Computed values

Formula & Space group & System & Method & Volume [Å³ per atom] & experiment \\
\hline
rhombohedral YOF & R-3m & initialized in the C2/m phase & DFT (PBEsol) & 12.8 & volume = 13.10 Å³/atom (diffraction) \\
SnGe2Si2 & R3m & at 4 gigapascals & DFT (r2SCAN) & 22.8 & - \\
Cs3Rb & Fm-3m & (111) biaxial strain, ε = -2% & DFT (PBE) & 105.4 & - \\
HfTaN2 & Amm2 & uniaxial [001] strain of +1% & DFT (PBEsol) & 10.9 & - \\
BaFe2SnO6 & R32 & - & DFT (PBEsol) & 11.3 & - \\
Si2GeSn & P-4m2 & +2% biaxial strain in the (001) plane & PET-MAD-S 1.6 (machine-learned potential) & 24.8 & - \\
rhombohedral KNbO3 & R3m & - & MS2 & 12.9 & KNbO3 (P4mm): volume = 12.98 Å³/atom (diffraction) \\
C54 TiSi2 & - & uniaxial [010] strain of +1% & DFT (LDA) & 13.7 & unstrained TiSi2 (Fddd): volume = 14.14 Å³/atom (diffraction) \\